formula; space group; case; functional; remark; result; experimental value
zirconium(IV) molybdate (ZrMo2O8); C2/m; -; PET-OMat-S+D3(BJ) (machine-learned potential); -; volume 15 Å³/atom; ZrMo2O8 (C2/c): volume 13.00 Å³/atom (diffraction)
ordered Sn0.75Ge0.25; Fm-3m; -; PET-OMat-S (machine-learned potential); -; volume 26 Å³/atom; -
CaCuGaAl2; I4mm; -; DFT (PBEsol); without LO-TO splitting; highest zone-center phonon frequency 295 cm-1; -
MgZn2In2Se6; P1; biaxially strained by -1% in the (100) plane; DFT (PBEsol); -; lowest optical phonon at the zone centre (negative if imaginary) 42.65 cm⁻¹; -
orthorhombic barium silicide; Pnma; ε = +1.5% along [001], all other strain components zero; DFT (r2SCAN); -; "energy relative to the unstrained cell 1.250 meV/atom; uniaxial stress, positive in tension 0.881 GPa"; -
MoCu6Al; P4/mmm; at the lattice parameters of MoNi6Al; DFT (r2SCAN); -; density of states within about 0.2 eV of the Fermi level 0.617 states/eV per atom; -
CaZrO3; R3c; -; MS-B86bl; -; hole mass (harmonic mean over directions) 2.489 m_e; -
ordered Co2NiAl2.5In0.5; I4/mmm; -; PET-OMat-S (machine-learned potential); -; "shear modulus (Hill average) 66.32 GPa; Young's modulus (Hill average) 174.7 GPa; highest zone-centre vibration of the computed cell 353.6 cm⁻¹; energy of mixing from Co2NiAl3 and Co2NiIn3 in the P4/mmm structure 43.31 meV/atom; Poisson's ratio (Hill average) 0.317; longitudinal speed of sound in a polycrystal 6.068 km/s"; -